DFT results

DFT (r2SCAN) gives intermetallic HfOs₃ (space group Pm3̄m) a mean atomic volume of 15.4 Å³/atom. DFT (PBEsol) predicts that potassium vanadium trioxide (space group C2/c) has a mean atomic volume of 16.9 Å³/atom. In experiments on KVO3 (Pbcm), the volume is 15.87 Å³/atom (diffraction). DFT (PBE) predicts that mercuric bromoiodide (space group Cmc2₁) has a mean atomic volume of 45.4 Å³/atom. r²SCAN+rVV10 predicts that BaP₂Si (space group C2/c) has a mean atomic volume of 26.3 Å³/atom.